trigonal GaMnInBr6 (P312, trigonal) by B3LYP => largest local magnetic moment (spin contribution) 4.485 μB
monoclinic indium disilicate (In2Si2O7) (C2/m, monoclinic) by MS2 (remark: doubtful: it includes the strain energy of another functional's geometry) => ΔEf -2.41 eV atom⁻¹
tetragonal V2BiInO8 (I-4, tetragonal) by mBJ => computed VBM–CBM gap 2.46 eV
tetragonal AlTaCo2 (P4/mmm, tetragonal), fixed Ti2TaAl cell by DFT (LDA) => density of states N(E) averaged over approximately EF ± 0.2 eV 0.845 states/eV per atom, Fermi-surface average of vF 2.109 10⁵ m/s, spin polarisation near the Fermi level -23.57 %, largest local magnetic moment (spin contribution) 0.805 μB [experiment: unstrained AlTaCo2 (Fm-3m): ordered moment 0.75 μB (for Co)]
triclinic ZnMgS2 (P1, triclinic), Cm ordering by hybrid DFT (HSE06) => a-axis length 3.911 Å, b-axis length 6.782 Å, lattice parameter c 6.794 Å, density ρ 3.005 g/cm^3, mean NN distance 2.375 Å
cubic PbPt7 (Fm-3m, cubic) by SCAN => density of states N(E) averaged over approximately EF ± 0.2 eV 1.043 states/eV per atom
YRu2Li3 (P6/mmm) by DFT (PBEsol) => magnetic moment per atom 0.08 μB per atom
BaBi2Al2O7 (R32), -2% uniaxial strain along [0001] by DFT (r2SCAN) => computed minimum direct band gap 3.813 eV